Computed values

Compound	Space group	Theory	Remark	Result	lab value
tetragonal NiTa₂O₆	No. 136	revPBE+D3	D3 may have made this false	cell parameter a 4.756 Å; unit-cell parameter c 9.093 Å	a = 4.7, c = 9.1 Å (trirutile)
hexagonal Ti₅Ge₃	No. 193	r2SCANh	-	cell parameter a 7.524 Å; unit-cell parameter c 5.181 Å	a = 7.56, c = 5.23 Å (D8_8)
monoclinic Cu₆Sn₅	-	BLYP	-	cell parameter a 11.413 Å; unit cell dimension b 7.582 Å; unit-cell parameter c 10.250 Å; lattice angle β 98.55 degrees	a = 11.022, b = 7.282, c = 9.827 Å (on the paper's own axes)
D022 TiAl₃	No. 139	r2SCAN	-	cell parameter a 3.821 Å; unit-cell parameter c 8.559 Å	a = 3.84, c = 8.58 Å (D0_22)
Cu2O(SO4)	C2/m	PBE	-	cell parameter a 9.526 Å; unit cell dimension b 6.436 Å; unit-cell parameter c 7.937 Å; lattice angle β 123.91 degrees	a = 9.37, b = 6.319, c = 7.639 Å (on the paper's own axes)
monoclinic InBr₃	No. 12	SCAN	-	cell parameter a 6.790 Å; unit cell dimension b 11.754 Å; unit-cell parameter c 6.846 Å; lattice angle β 108.65 degrees	a = 6.646, b = 11.641, c = 6.633 Å (diffraction, on the paper's own axes)
hexagonal close-packed Tm	-	r2SCAN	-	cell parameter a 3.526 Å; unit-cell parameter c 5.663 Å	a = 3.538, c = 5.555 Å (hcp)
orthorhombic K₂AgVS₄	No. 70	RPBE	-	cell parameter a 5.923 Å; unit cell dimension b 13.749 Å; unit-cell parameter c 23.688 Å	a = 5.807, b = 12.939, c = 22.296 Å (diffraction, on the paper's own axes)
monoclinic BaIn₂O₄	No. 14	r2SCAN+D4	-	cell parameter a 10.397 Å; unit cell dimension b 5.835 Å; unit-cell parameter c 14.439 Å; lattice angle β 110.01 degrees	-
PbCl2-type ThS₂	-	r2SCAN	-	cell parameter a 7.288 Å; unit cell dimension b 4.311 Å; unit-cell parameter c 8.653 Å	a = 7.263, b = 4.267, c = 8.617 Å (diffraction, on the paper's own axes)
gamma-Ge3N4	Fd-3m	AM05	-	cell parameter a 8.220 Å	a = 8.213 Å (powder, X-ray diffraction)
wolframite-type ZnWO₄	-	rVV10	-	cell parameter a 4.724 Å; unit cell dimension b 5.812 Å; unit-cell parameter c 4.991 Å; lattice angle β 90.55 degrees	a = 4.698, b = 5.722, c = 4.928 Å (powder XRD, on the paper's own axes)
rhombohedral YFe₃	No. 166	vdW-DF-cx	-	cell parameter a 5.004 Å; unit-cell parameter c 23.873 Å	a = 5.133, c = 24.6 Å (PuNi3 type)
brucite Mg(OH)2	P-3m1	revPBE	-	cell parameter a 3.225 Å; unit-cell parameter c 5.767 Å	a = 3.14, c = 4.76 Å (C6 type)
half-Heusler ZrCoSb	-	optB88-vdW	-	cell parameter a 6.093 Å	a = 6.068 Å (MgAgAs type (half-Heusler))
anatase TiO₂	No. 141	vdW-DF-cx	-	cell parameter a 3.788 Å; unit-cell parameter c 9.500 Å	a = 3.782, c = 9.502 Å (anatase, single crystal, diffraction)